DFT results

Compound  Space group  System  measured  Method  Remark  Result
indium aluminum nitride (InAl<sub>2</sub>N<sub>3</sub>)  P3m1  +1% axial strain in the [11-20] direction  -  LDA  doubtful: it includes the strain energy of another functional's geometry  E(ε) − E(0) 3.391 meV per atom
InTaCSn  P3m1  at 0.5 gigapascals  -  LDA  -  calculated E<sub>g</sub> 0.00 eV
nantokite (cuprous chloride)  -  -  density = 4.14 g/cm³ (cubic, 298 K), a = 5.41 Å (cF8)  PBE  -  density ρ 4.128 g/cm³; average nearest-neighbor distance ⟨d<sub>NN</sub>⟩ 2.347 Å; unit cell dimension a 5.421 Å; ⟨d<sub>NN</sub>⟩ (Cl site, 4-fold coordination) 2.347 Å
Re3Ir  I4/mmm  +2% biaxial strain in the (001) plane  -  MS2  -  density of electronic states g(E) within roughly 0.2 eV on either side of the Fermi level 0.806 states/eV per atom; ⟨v<sub>F</sub>⟩ 5.367 10⁵ m/s
Ag-Co-Sn compound Ag<sub>2</sub>CoSn  Fm-3m  -  -  r²SCAN  -  net spin moment 0.44 μ_B/atom
MoZr4N5  Immm  -  -  SevenNet-0 (machine-learned potential)  -  formation energy -1.36 eV/atom
Ru-Rh-Al compound RuRhAl<sub>2</sub>  Fm-3m  -  -  r²SCAN  -  elastic constant C<sub>44</sub> 128.7 GPa; ν<sub>H</sub> 0.250; v<sub>L</sub> (polycrystal) 6.979 km s⁻¹; aggregate shear-wave velocity V<sub>S</sub> 4.030 km s⁻¹; Debye characteristic temperature from elastic data 564.0 K
Sc<sub>2</sub>O<sub>3</sub> (scandium(III) oxide)  R3m  +2.4% strain along the [11-20] axis, no transverse cell relaxation  -  r²SCAN  -  hole effective mass (harmonic mean over directions) 1.010 m_0
MoP (molybdenum monophosphide)  P-6m2  (0001) biaxial strain, ε = -1.2%  -  rSCAN  -  density of electronic states g(E) within roughly 0.2 eV on either side of the Fermi level 0.357 states/eV per atom; ⟨v<sub>F</sub>⟩ 6.618 10⁵ m/s; E(ε) − E(0) 5.326 meV per atom; mean biaxial stress (tension positive) -4.982 GPa
Y2Sc2InN5  R3m  -  -  PET-OMAD-S (machine-learned potential)  -  elastic constant C<sub>44</sub> 99.40 GPa; ν<sub>H</sub> 0.241; v<sub>L</sub> (polycrystal) 7.415 km s⁻¹; aggregate shear-wave velocity V<sub>S</sub> 4.330 km s⁻¹; Debye characteristic temperature from elastic data 613.5 K
CrSi (chromium monosilicide)  P6<sub>3</sub>/mmc  FM ordering  -  PBEsol  -  net spin moment 0.91 μ_B/atom
Au<sub>4</sub>NI  I-4m2  -  -  PBEsol  -  formation energy 0.53 eV/atom
Hf<sub>2</sub>NO  R-3m  -  -  WC  -  calculated E<sub>g</sub> 0.00 eV
InGa2AlO6  Cm  at 3 GPa  -  PW91  doubtful  hole effective mass (harmonic mean over directions) 4.979 m_0
scandium copper gallium oxide (ScCu<sub>2</sub>GaO<sub>4</sub>)  P-3m1  -  -  PBEsol  -  unit cell dimension a 3.092 Å; unit cell dimension c 11.39 Å; density ρ 5.383 g/cm³; average nearest-neighbor distance ⟨d<sub>NN</sub>⟩ 1.884 Å; shortest Ga–neighbor distance in the first coordination shell 2.032 Å; longest Ga–X distance (X = first-shell neighbor) 2.032 Å
ScGe2SbTe5  P3m1  +0.75% shear strain between [11-20] and [0001]  -  rev-vdW-DF2  -  electron effective mass m* 0.22 m_0
sodium indium sulfide (Na<sub>5</sub>InS<sub>4</sub>)  P2<sub>1</sub>/m  (010) biaxial strain, ε = +1.5%  -  PBE0@PBE  -  calculated E<sub>g</sub> 3.74 eV
lead aluminum zirconium oxide (PbAl<sub>2</sub>ZrO<sub>6</sub>)  P4/mmm  at 16 gigapascals  -  PBEsol  -  relative volume change -6.422 %
CuPt-ordered In<sub>0.5</sub>Ga<sub>0.5</sub>Sb  R3m  +2.4% strain along the [0001] axis, no transverse cell relaxation  -  SevenNet-0 (machine-learned potential)  -  E(ε) − E(0) 3.338 meV per atom; uniaxial stress (+ tensile, − compressive) 1.307 GPa
AlVO<sub>2</sub>Se<sub>2</sub>  P-6m2  at 4 gigapascals  -  LDA  doubtful  density of electronic states g(E) within roughly 0.2 eV on either side of the Fermi level 0.614 states/eV per atom; spin polarization near the Fermi level -18.28 %
In-Ag-Cd-Sn compound InAg<sub>4</sub>Cd<sub>2</sub>Sn  R-3m  -  -  r²SCAN+rVV10  -  density of electronic states g(E) within roughly 0.2 eV on either side of the Fermi level 0.285 states/eV per atom
manganese nickel nitride (Mn<sub>2</sub>Ni<sub>2</sub>N)  Cmmm  -  -  r²SCAN  -  density of electronic states g(E) within roughly 0.2 eV on either side of the Fermi level 0.489 states/eV per atom; spin polarization near the Fermi level 15.17 %; maximum site-projected spin moment 3.414 μ_B
ordered W<sub>0.75</sub>Mo<sub>0.25</sub>O<sub>3</sub>  Pmm2  -  -  PBEsol  -  volume per atom 13.9 A^3/atom
ordered Zr<sub>0.5</sub>Hf<sub>0.5</sub>Mo<sub>2</sub>N<sub>3</sub>  P-3m1  -2% axial strain in the [0001] direction  -  PBEsol  -  unit cell dimension a 2.911 Å; unit cell dimension c 16.89 Å; density ρ 9.884 g/cm³; average nearest-neighbor distance ⟨d<sub>NN</sub>⟩ 2.175 Å; shortest Hf–neighbor distance in the first coordination shell 2.227 Å; longest Hf–X distance (X = first-shell neighbor) 2.227 Å
Mn-Fe-Co-Ni compound MnFeCo<sub>3</sub>Ni<sub>3</sub>  P-4m2  at 12 gigapascals  -  SCAN  -  density of electronic states g(E) within roughly 0.2 eV on either side of the Fermi level 0.679 states/eV per atom; spin polarization near the Fermi level -47.66 %; maximum site-projected spin moment 3.294 μ_B
ordered In<sub>0.5</sub>Ga<sub>0.5</sub>P<sub>0.5</sub>Sb<sub>0.25</sub>As<sub>0.25</sub>  P1  -  -  PBEsol  -  volume per atom 25.4 A^3/atom
WZrSeTe<sub>3</sub>  P3m1  -1.5% axial strain in the [1-100] direction  -  rev-vdW-DF2  -  calculated E<sub>g</sub> 0.00 eV
Co-Ni-Cu compound CoNi<sub>3</sub>Cu<sub>8</sub>  Pm-3m  -  -  LAK  doubtful: it includes the strain energy of another functional's geometry  formation energy 0.55 eV/atom
iridium platinum nickel silicide (IrPt<sub>2</sub>NiSi<sub>4</sub>)  Pm  (001) biaxial strain, ε = -3%  -  PBEsol  -  calculated E<sub>g</sub> 0.00 eV
ordered Ga<sub>0.5</sub>Al<sub>0.5</sub>P<sub>0.5</sub>Sb<sub>0.5</sub>  P3m1  -  -  PBEsol  doubtful  elastic constant C<sub>44</sub> 26.86 GPa; ν<sub>H</sub> 0.272; Vickers hardness predicted by an empirical model 5.076 GPa; v<sub>L</sub> (polycrystal) 5.039 km s⁻¹; aggregate shear-wave velocity V<sub>S</sub> 2.821 km s⁻¹; Debye characteristic temperature from elastic data 321.8 K
SrRuO<sub>3</sub> (monostrontium ruthenate)  Imma  -  SrRuO3 (Pnma): volume = 12.08 Å³/atom (diffraction)  PET-OMat-S (machine-learned potential)  -  volume per atom 12.4 A^3/atom
Li2SrTaNbO7  P4/nmm  -  -  HSE06@PBE  -  calculated E<sub>g</sub> 3.56 eV